Ti2PdNiSi4 (Pm, no. 6), under uniaxial strain of -3.6% in the [010] direction
functional: PBEsol
density of states within about 0.2 eV of the Fermi energy: 0.421 states/eV per atom
total energy per atom referenced to zero strain: 7.745 meV per atom
uniaxial stress (tension positive): -0.634 GPa

CuAlGaTe4 (P222, no. 16)
functional: r2SCAN
theoretical energy band gap: 0.00 eV

Cd4MgSe5 (I-4, no. 82)
functional: MACE-MPA-0 (machine-learned potential)
remark: without LO-TO splitting
highest phonon wavenumber at q = 0 (without LO–TO splitting): 248 cm-1

Ba3Ga2O6 (R-3c, no. 167)
functional: r2SCAN
formation energy per atom: -2.54 eV/atom

Ta2MoPd9 (P4/mmm, no. 123), +2.4% (001) biaxial strain
functional: PBEsol
volume per atom: 15.3 A^3/atom

YCoIn5 (P4/mmm, no. 123), under uniaxial strain of +0.8% in the [001] direction
functional: LDA
volume per atom: 20.8 A^3/atom

γ′-NbCo3, under uniaxial strain of +0.8% in the [001] direction
functional: N12
density of states within about 0.2 eV of the Fermi energy: 1.006 states/eV per atom
average band velocity magnitude at EF: 2.575 10⁵ m/s
total energy per atom referenced to zero strain: 0.447 meV per atom
uniaxial stress (tension positive): 2.078 GPa

PbCd2ZnSe4 (P1, no. 1)
functional: HSE06
theoretical energy band gap: 1.61 eV

AlGaS2Se (Cmc21, no. 36)
functional: rev-vdW-DF2
hole effective mass mh* harmonically averaged over directions: 0.725 mₑ

ZnGaNO (Pca21, no. 29), under uniaxial strain of -1.5% in the [100] direction
functional: HSE06
theoretical energy band gap: 2.66 eV

SrHg5P4 (P-3m1)
functional: SOGGA
density of states within about 0.2 eV of the Fermi energy: 0.241 states/eV per atom

FeNbGe2 (Pmmn, no. 59), two-up, two-down spin sequence
functional: r2SCAN
remark: doubtful
ΔE vs. the FM-start solution: 263.4 meV per Fe atom

SrCuMnGe2 (F222, no. 22), F222 ordering
functional: r2SCAN
remark: not the ground state
theoretical energy band gap: 0.00 eV

Lu2ScO2 (I4/mmm), on the lattice of Lu2BiO2
functional: HSE06
theoretical energy band gap: 0.00 eV

TiMoRu2 (P4/mmm), +0.8% biaxial strain in the (100) plane
functional: PET-MAD-S 1.6 (machine-learned potential)
total energy per atom referenced to zero strain: 2.089 meV per atom
half-trace of the in-plane stress tensor (compression negative): 2.887 GPa

BaAg4Se3 (Cmcm)
functional: optPBE-vdW
remark: doubtful: the gap is so narrow that the bands may be crossed or inverted
theoretical energy band gap: 0.14 eV

Ge3Si3C2 (Pm, no. 6), (001) in-plane biaxial strain of +1.5%, no out-of-plane cell relaxation
functional: AM05
density of states within about 0.2 eV of the Fermi energy: 0.160 states/eV per atom

Mn3Sn2Se2 (R-3m, no. 166), AFM stacking of FM (0001) layers
functional: r2SCAN
theoretical energy band gap: 0.00 eV

Ta2Fe3Al (P4/mmm, no. 123)
functional: r2SCAN
magnetization M: 0.18 μ_B/atom

CeInOSe2 (P4/nmm, no. 129)
functional: MACE-MPA-0 (machine-learned potential)
lowest zone-center optical phonon frequency (negative if imaginary): 31.46 cm-1

CdI2-type SiS2 (P-3m1)
functional: rev-vdW-DF2
volume per atom: 18.2 A^3/atom
experimental value: SiS2 (I-42d): volume 21.34 Å³/atom (diffraction)

Ba6Zn2HgIn3 (Immm)
functional: PBEsol
theoretical energy band gap: 0.00 eV

C6H15Cl3CuN2O (Pna21, no. 33), under 0.5 GPa pressure
functional: rVV10
lowest zone-center optical phonon frequency (negative if imaginary): 33.73 cm-1

SnSi7C2 (Cm, no. 8)
functional: r2SCAN
shortest Si–neighbor distance in the first coordination shell: 1.908 Å
largest Si–ligand distance in the first coordination shell: 2.540 Å